Calculated properties

We ran PBE on orthorhombic ordered GaP0.75Sb0.25 [Amm2] (uniaxial strain ε = +1.5% along [100]) and found that its volume is 23.2 Å³ per atom. We ran GFN1-xTB (tight binding) on TiO2 [P42/nmc] (at 8 GPa) (remark: doubtful: it relaxed to a cell whose proportions differ from the given one's by over 8%) and found that its volume is 8.9 Å³ per atom. In the lab, TiO2 (P42/mnm) at ambient pressure shows a volume of 10.41 Å³/atom (diffraction). When MgZnAs2O7 [C2] (C2 order with 33% unlike pairs) is calculated with SevenNet-0+D3(BJ) (machine-learned potential) (remark: doubtful: the cells may differ in a second way, such as a distortion that only some of them made, so their differences needn't come from the stated change), the volume is 12.0 Å³ per atom. When cubic technetium mononitride [Pm-3m] is calculated with LAK, the volume is 11.2 Å³ per atom. We ran r2SCAN on orthorhombic RuPtCu2Al8 [C222] and found that its volume is 15.1 Å³ per atom. When tetragonal NbW [P4/mmm] is calculated with AM05, the volume is 16.9 Å³ per atom. When orthorhombic titanium orthosilicate [Fmmm] is calculated with PBEsol, the volume is 21.1 Å³ per atom. When PbSnHfZrO6 [F-43m] is calculated with SevenNet-0 (machine-learned potential), the volume is 14.6 Å³ per atom. We ran PBEsol on TaTi4C5 [R-3m] (+1.5% biaxial strain in the (0001) plane) and found that its volume is 10.4 Å³ per atom. When Ti2CuAl3 [Cm] (-0.75% biaxial strain in the (010) plane) is calculated with EAM (force field), the volume is 16.2 Å³ per atom. We ran PBE+D3 on tetragonal ordered Cd0.5Hg0.5Se [P-4m2] and found that its volume is 28.5 Å³ per atom. We ran PET-OMat-S (machine-learned potential) on trigonal NiIrCo [P3m1] and found that its volume is 12.4 Å³ per atom. We ran PBE on monoclinic HfTi2O6 [C2] and found that its volume is 21.5 Å³ per atom. When trigonal ordered Ga1.5Al1.5NAs2 [P3m1] is calculated with PBEsol, the volume is 18.5 Å³ per atom. We ran rev-vdW-DF2 on WZ aluminum arsenide (-1.5% (0001) biaxial strain) and found that its volume is 22.9 Å³ per atom. As measured, unstrained AlAs (F-43m) has a volume of 22.67 Å³/atom (diffraction). When Ti2P4S [P-6m2] is calculated with PET-OMAD-S (machine-learned potential), the volume is 20.9 Å³ per atom. When rhombohedral VAl3O6 [R3] (+2% (0001) biaxial strain) is calculated with PBE, the volume is 9.4 Å³ per atom. When rhombohedral ordered In0.8Al0.2P0.6As0.4 [R3m] (-1.6% (0001) biaxial strain) is calculated with PBE, the volume is 25.8 Å³ per atom. When cubic CuGaAl [F-43m] is calculated with SevenNet-l3i5 (machine-learned potential), the volume is 16.3 Å³ per atom. When SiO2 [Pna21] (-0.75% uniaxial strain along [001]) is calculated with non-SCC DFTB (tight binding), the volume is 13.8 Å³ per atom. As measured, unstrained SiO2 (P3221) has a volume of 12.57 Å³/atom (diffraction). When Hf3C2N [C2/m] (+2.25% biaxial strain in the (010) plane) is calculated with revTPSS, the volume is 12.5 Å³ per atom. When trigonal copper aluminum telluride [P3m1] (+1% (0001) biaxial strain) is calculated with PET-MAD-S 1.6+D3(BJ) (machine-learned potential), the volume is 27.5 Å³ per atom. When WMoSi4 [Cmme] (+1% biaxial strain in the (010) plane) is calculated with PBEsol, the volume is 13.6 Å³ per atom. We ran PET-OMat-S (machine-learned potential) on Ga5P3As2 [R3m] and found that its volume is 22.0 Å³ per atom.